DFT results

| formula | space group | system | functional | remark | result | lab value |
|---|---|---|---|---|---|---|
| Ag2CuIn2 | C2/m | +3% biaxial strain in the (010) plane | PET-MAD-S 1.6 (machine-learned potential) | - | volume per atom 19.1 A^3/atom | - |
| NiGaF5 | Immm, #71 | - | DFT-r2SCAN | - | calculated density 4.316 g/cm³; mean nearest-neighbor separation 1.876 Å; unit cell dimension a 3.651 Å; lattice constant b 6.233 Å; unit-cell edge length c 7.555 Å; average distance from the Ni site to its 2 nearest neighbors 1.898 Å | - |
| Mn2MoN | P-6m2, #187 | - | SevenNet-0 (machine-learned potential) | - | minimum optical phonon frequency ω_min at the Γ point (imaginary modes negative) 20.55 1/cm | - |
| WSb2 | I4/mcm, #140 | - | rev-vdW-DF2 | - | E_f 0.48 eV/atom | - |
| Ca4AgTiN2 | Amm2, #38 | - | DFT (LDA) | doubtful: it includes the strain energy of another functional's geometry | E_f -0.61 eV/atom | - |
| B1 NbC | - | - | BLYP | - | volume per atom 11.8 A^3/atom | volume 11.16 Å³/atom (diffraction) |
| In2SnBr4 | C2/m, #12 | - | PET-OMat-S (machine-learned potential) | without LO-TO splitting | ω_max(Γ) 118 1/cm | - |
| RuSi | P4/nmm, #129 | - | DFT (LDA) | doubtful: it includes the strain energy of another functional's geometry | E_f -0.51 eV/atom | RuSi (phase not stated): formation enthalpy -67 kJ/mol (298 K) |
| BaSrCrSnO6 | F-43m, #216 | +3% biaxial strain in the (001) plane, other dimensions held | PBEsol+DMFT | - | largest long-lived d-shell local moment in the paramagnetic state 2.014 μB; largest instantaneous d-shell magnetic moment 2.347 μB | - |
| Y3ScGa4O12 | Pm, #6 | on the lattice of Y3ScAl4O12 | DFT-HSE06 | - | calculated minimum vertical band gap 6.825 eV; shear modulus (VRH average) 112.6 GPa; aggregate Young's modulus Y (VRH) 297.6 GPa; VRH Poisson's ratio 0.322; polycrystalline P-wave velocity 8.100 km/s; transverse acoustic velocity vT in polycrystalline form 4.148 km/s | - |
| Ni2Ru7 | Immm, #71 | - | r2SCAN+rVV10 | doubtful: it includes the strain energy of another functional's geometry | E_f 0.14 eV/atom | - |
| KBaBi | F-43m, #216 | - | SOGGA | doubtful | average high-frequency dielectric constant 6.990; long-wavelength index of refraction (isotropic average) 2.644 | - |